Simulation summary

At the DFT (PBEsol) level, Al3AsSb2 (space group P3m1) (-3% uniaxial strain along [0001]) shows a cell length a of 4.279 angstrom, a c-axis lattice parameter of 10.10 angstrom, a crystallographic density Dx of 4.139 g cm⁻³, a mean nearest-neighbor separation of 2.550 angstrom, a shortest Al nearest-neighbour distance of 2.439 angstrom and a first-shell Al bond distance (max.) of 2.629 angstrom.

According to DFT (PBEsol), A7 Sb (-0.5% uniaxial strain along [1-100]) has a cell length a of 4.306 angstrom, a c-axis lattice parameter of 11.09 angstrom, a crystallographic density Dx of 6.792 g cm⁻³, a mean nearest-neighbor separation of 2.919 angstrom, a shortest Sb nearest-neighbour distance of 2.919 angstrom and a first-shell Sb bond distance (max.) of 3.301 angstrom. When unstrained Sb (grey, R-3m) is measured, the density is 6.68 g/cm³ (293 K). When unstrained Sb (rhombohedral, R-3m) is measured, a = 4.308, c = 11.274 Å (298 K).

According to DFT (PBEsol), wurtzite InSb (space group P63mc) has a cell length a of 4.599 angstrom, a c-axis lattice parameter of 7.566 angstrom, a crystallographic density Dx of 5.670 g cm⁻³ and a mean nearest-neighbor separation of 2.821 angstrom. Measurements on InSb (P63mc) find a = 4.571, c = 7.522 Å (nanostructure, X-ray diffraction). Measurements on InSb (zincblende, F-43m) find a density of 5.7751 g/cm³ (300 K).

According to DFT (PBEsol), bct In (remark: doubtful: the cell's symmetry or starting geometry may have kept it from a lower structure) has a cell length a of 3.376 angstrom and a c-axis lattice parameter of 4.491 angstrom. As measured, it has a = 3.253, c = 4.946 Å (tetragonal).